First-principles data

| formula | space group | case | theory | remark | result | experiment |
|---|---|---|---|---|---|---|
| Ca2ZnN2 | I4/mmm | (100) surface, 8.9 Å film | PBEsol | - | surface energy 1.44 J/m² | - |
| α-Al$_2$O$_3$(0001) slab | R-3c, #167 | 6.5 Å film | r2SCAN | - | electron affinity 1.50 eV | Al2O3 (amorphous): electron affinity 3 eV |
| rock-salt ScN(001) slab | Fm-3m, #225 | 11.2 Å film | PBE | doubtful | work function 3.56 eV | - |
| HfSnSe$_2$Te$_2$ | Pm, #6 | - | optB88-vdW | - | density of states within about 0.2 eV of the Fermi level 0.269 states/eV per atom | - |
| Fe$_2$Co$_3$Ni$_3$ | Pmmm, #47 | substitutional Pt on the Co site (PtCo) (next to 2 Co, 4 Fe and 6 Ni), 16.7% Pt | PBEsol | - | lattice constant a 3.531 Å; lattice constant b 3.545 Å; lattice constant c 6.994 Å; mean distance from the doped site to its 12 nearest neighbours 2.532 Å; change in volume per atom 3.278 % | - |
| ordered NiGe$_{0.5}$Si$_{0.5}$(001) slab | P2$_1$/m, #11 | 17.0 Å film | LDA | doubtful: it includes the strain energy of another functional's geometry | surface energy 1.74 J/m² | - |
| HfSe2 | - | P substituting for Se in a sheet, 3.12% P | LDA | doubtful | work function 5.85 eV | - |
| VGe2Sb | R3m | - | LDA | - | elastic Debye temperature 258.2 K | - |
| zinc-blende CdS(110) slab | F-43m, #216 | 8.4 Å film | PBE | - | ionization potential 6.02 eV | CdS (phase not stated): ionisation energy 6.7 eV (single crystal, (110) face, 1x1 surface) |
| ordered Sb$_2$Se$_{1.5}$Te$_{1.5}$ | Pm, #6 | - | PBE+D3(BJ) | - | lattice constant a 11.66 Å; lattice constant b 4.113 Å; lattice constant c 12.30 Å | - |
| orthorhombic GeS | Pnma, #62 | two-dimensional crystal, 4 layers | rev-vdW-DF2 | - | electron affinity 3.81 eV | GeS (Pnma): electron affinity 4.11 eV (photoemission ionisation energy minus band gap) |
| tetragonal FeTe | P4/nmm | sheet, 1 layer | PBEsol | doubtful | density of states within about 0.2 eV of the Fermi level 0.587 states/eV per atom; spin polarisation near the Fermi level -10.45 % | - |
| Li$_2$AuP(0001) slab | P6$_3$/mmc, #194 | 15.6 Å film | PBEsol | doubtful: it includes the strain energy of another functional's geometry | surface energy 0.45 J/m² | - |
| SnSe$_2$ | - | two-dimensional crystal | HSE06 | - | electron affinity 4.93 eV | - |
| YbC6 | P63/mmc | neutral N interstitial, 56-atom cell, C-rich | RPBE | doubtful: it includes the strain energy of another functional's geometry | defect formation energy 1.27 eV | - |
| PdSe$_2$(001) slab | Pa-3, #205 | 12.7 Å film | PBEsol | - | mean distance to the nearest neighbour 2.459 Å; distance between the film's outermost nuclei 10.83 Å; shortest distance between two atoms 2.400 Å | - |
| MnCoBi$_4$ | P2/m, #10 | - | PBE | - | density 10.56 g/cm³; mean distance to the nearest neighbour 2.672 Å; lattice constant a 5.935 Å; lattice constant b 3.663 Å; lattice constant c 6.871 Å; β of the conventional cell 90.05 ° | - |
| hexagonal TaB$_2$ | - | neutral O interstitial (O$_\text{i}$), 24-atom cell, Ta-rich | MACE-MPA-0 (machine-learned potential) | - | defect formation energy 2.56 eV | - |
| InS | R3m, #160 | two-dimensional crystal, 1 layer | HSE06@PBE | - | electron affinity 4.26 eV | - |
| ordered Ta$_{0.5}$Nb$_{0.5}$C | P3m1, #156 | neutral Ta monovacancy (VTa), 36-atom cell, from the pure elements | PBEsol | - | defect formation energy 4.51 eV | - |
| Ti$_3$VO$_8$ | Cm, #8 | - | PET-OMat-S+D3(BJ) (machine-learned potential) | - | shear modulus (Hill average) 57.84 GPa; Young's modulus (Hill average) 156.3 GPa; Poisson's ratio (Hill average) 0.351; longitudinal speed of sound in a polycrystal 8.239 km/s; transverse speed of sound in a polycrystal 3.944 km/s; elastic Debye temperature 576.7 K | - |
| TiWTa$_4$Al$_{18}$ | Cmmm, #65 | - | PBE | - | density of states within about 0.4 eV of the Fermi level 0.233 states/eV per atom; energy of mixing from TiTa2Al9 and WTa2Al9 in the Fmmm structure -6.012 meV/atom | - |
| B$_4$PN$_3$ | - | two-dimensional crystal | MACE-MPA-0 (machine-learned potential) | doubtful: the cell and its end members may not have kept one structure | energy of mixing from BN and BP as such sheets 422.6 meV/atom | - |
| ordered W$_{0.5}$Mo$_{0.5}$Ge$_{0.5}$Si$_{1.5}$(010) slab | Amm2, #38 | 6.9 Å film | PBEsol | doubtful | density of states within about 0.2 eV of the Fermi level 0.677 states/eV per atom | - |